{"compound": "3C-silicon carbide", "system": "+3% biaxial strain in the (001) plane", "method": "Tersoff (force field)", "V/N [Å^3/atom]": 11, "lab value": "unstrained SiC (F-43m): volume 10.35 Å³/atom (diffraction)"}
{"compound": "PbSeO3", "space_group": "P21/m", "method": "rVV10", "lattice parameter a [Å]": 4.535, "b-axis length [Å]": 5.611, "cell parameter along the c axis [Å]": 6.698, "ρ [g/cc]": 6.800, "average nearest-neighbor distance [Å]": 1.905, "lattice parameter β (conventional cell) [degrees]": 106.7, "lab value": "a = 4.544, b = 5.514, c = 6.634 Å (single crystal, single-crystal X-ray diffraction, on the paper's own axes), density 7.12 g/cm³ (molybdomenite, monoclinic, X-ray density)"}